Computed values

HSE06 run on orthorhombic Ti₃GeN in Cmcm, neutral Ti monovacancy (15-fold site), pure-element reservoirs, 30-atom supercell (remark: doubtful: it includes the strain energy of another functional's geometry) finished: energy of formation = 3.40 eV
PBEsol run on triclinic Au₁₃Cu₂ in P1̄, substitutional In on the Au site (site 6 of 7), 1/26 substitution finished: density of electronic states g(E) within roughly 0.4 eV on either side of the Fermi level = 0.282 states/eV per atom
r2SCAN+rVV10 run on tetragonal CaCo₄P₂ in P4₂/mnm, neutral Co monovacancy, pure-element reservoirs, 28-atom supercell (remark: doubtful: the cells may be in different spin or electronic states, so their differences needn't come from the stated change) finished: energy of formation = 0.80 eV
HSE06 run on rhombohedral Ba₂PdGe in R3m, (112̄0) face, 9.0 Å thick (remark: doubtful: it includes the strain energy of another functional's geometry) finished: specific surface energy = 0.54 J m-2
r2SCAN+D3(BJ) run on monoclinic TiMo₃S₂Se₆ in Cm finished: a-axis length = 26.03 Å, b-axis length = 3.299 Å, unit-cell edge length c = 5.747 Å
LDA run on trigonal Na₃Bi (sodium bismuthide) in P3̄c1, (101̄1) face, 10.3 Å thick (remark: doubtful: it includes the strain energy of another functional's geometry) finished: specific surface energy = 0.48 J m-2
PBEsol run on rhombohedral AgInSe₂ (silver indium selenide) in R3̄m, substitutional Zn on the Ag site, 1/7 substitution finished: density of electronic states g(E) within roughly 0.4 eV on either side of the Fermi level = 0.296 states/eV per atom
SOGGA run on blue gold (AuIn₂) (remark: doubtful) finished: density of electronic states g(E) within roughly 0.4 eV on either side of the Fermi level = 0.315 states/eV per atom
BEEF-vdW run on tetragonal HfNb₅Mn₄Ru₂ in I4mm, dopants close together (remark: doubtful: it includes the strain energy of another functional's geometry) finished: pair interaction energy E_int (negative values indicate attraction) = -0.248 eV
r2SCAN+rVV10 run on hexagonal Sr₃CoC₃N₃ in P6₃/m, (0001) face, 8.0 Å thick finished: valence band maximum below the vacuum level = 2.15 eV
PBEsol run on orthorhombic MnFe₃Co in Imm2, (110) face, 4.0 Å thick (remark: doubtful) finished: calculated energy band gap = 0.00 eV
r2SCAN+rVV10 run on orthorhombic YCoSn in Pnma, (100) face, 10.8 Å thick finished: density of electronic states g(E) within roughly 0.2 eV on either side of the Fermi level = 0.680 states/eV per atom
mBEEF run on tetragonal NbMoN in P4/nmm, neutral Mo monovacancy, 24 atoms per supercell finished: density of electronic states g(E) within roughly 0.4 eV on either side of the Fermi level = 0.425 states/eV per atom
HSE06 run on skippenite (Bi₂Se₂Te), substitutional Ta on the Bi site, 1/14 substitution finished: calculated largest energy gap near the Fermi level = 1.328 eV [experiment: undoped Bi2Se2Te (alloy, R-3m): band gap = 0.25 eV (ARPES at 10-80 K)]
HSE06 run on triclinic Ag₇Cu₂ in P1̄, (100) face, 9.3 Å thick finished: calculated energy band gap = 0.00 eV
HSE06 run on PdGa3Sn in P21/m, (010) surface, 3.9 Å film finished: density of electronic states g(E) within roughly 0.2 eV on either side of the Fermi level = 0.276 states/eV per atom
HSE06 run on tetragonal MgPt₆Al in P4/mmm, neutral Pt monovacancy (next to 4 Mg and 8 Pt), pure-element reservoirs, 32-atom supercell (remark: doubtful: it includes the strain energy of another functional's geometry) finished: energy of formation = 2.25 eV
SevenNet-0 (machine-learned potential) run on wurtzite cadmium telluride, substitutional Be on the Cd site, 1/18 substitution finished: substitution energy = 0.43 eV
SCAN run on tetragonal CaLaRu₂Sn₂ in P4mm, substitutional Bi on the Sn site (site 2 of 2), 1/8 substitution finished: density of electronic states g(E) within roughly 0.4 eV on either side of the Fermi level = 0.547 states/eV per atom
r2SCAN run on trigonal In₅AlAs₆ in P31m, (101̄0) face, 12.7 Å thick finished: electron affinity χ = 4.00 eV
MACE-MPA-0 (machine-learned potential) run on trigonal K₃Ta₂PbO₉ in P3̄m1, substitutional Ba on the K site (site 1 of 2), 1/6 substitution finished: substitution energy = -4.40 eV
r2SCAN run on orthorhombic AgCu₂GaS₄ in Pmn2₁ finished: average volume per atom = 19.3 Å3/atom
LDA run on triclinic Fe₃Al₂Si₃ in P1̄, substitutional Sn on the Al site (15-fold site), 1/8 substitution (remark: doubtful: it includes the strain energy of another functional's geometry) finished: substitution energy = 1.78 eV
rev-vdW-DF2 run on trigonal HfSnSe₄ in P3̄m1, substitutional vanadium on the Sn site, 1/6 substitution finished: calculated HOMO-LUMO energy gap ΔE_HL = 0.000 eV
HSE06 run on TaVO5 in Pnma, Zn substituting for V, 1 in 4 finished: calculated HOMO-LUMO energy gap ΔE_HL = 0.000 eV, total magnetic moment per cell = 3 Bohr magnetons, maximum atom-resolved spin moment = 0.944 Bohr magnetons
MACE-MPA-0 (machine-learned potential) run on Zr5Se5O3 in Cm finished: G_VRH = 31.88 GPa, Young's modulus (Voigt–Reuss–Hill average) = 81.67 GPa, highest Γ-point phonon frequency of the simulation cell = 457.4 cm-1, ν (Hill average) = 0.281, polycrystalline longitudinal sound velocity = 4.354 km/s, polycrystalline shear wave velocity = 2.404 km/s
HSEsol run on rhombohedral ZnSe (zinc selenide) in R3m, (112̄0) face, 8.0 Å thick finished: valence band maximum below the vacuum level = 6.49 eV [experiment: ZnSe (F-43m): ionisation energy = 6.7 eV (sum of band gap and electron affinity)]
HISS run on Mg4PdZn2 in R-3m, (0001) surface, 14.4 Å film finished: E_vac − E_F = 3.38 eV
TM run on monoclinic Ni₃Sb₂As₂ in P2₁/c, substitutional Ag on the Ni site (8-fold site), 1/12 substitution finished: density of electronic states g(E) within roughly 0.4 eV on either side of the Fermi level = 0.518 states/eV per atom
PBEsol run on tetragonal BaSrTe₂ in P4/mmm, neutral Te monovacancy (next to 2 Ba and 4 Sr), 32 atoms per supercell (remark: doubtful) finished: total magnetic moment per cell = 0.221 Bohr magnetons, maximum atom-resolved spin moment = 0.004 Bohr magnetons
PET-OMAD-S (machine-learned potential) run on CsPbIBr2 in Cmc21 finished: polycrystalline shear wave velocity = 1.007 km/s, θ_D from the mean sound velocity = 98.65 K
HSE06 run on orthorhombic VO₂ (vanadium dioxide) in Cmcm, (110) face, 14.0 Å thick finished: electron affinity χ = 3.56 eV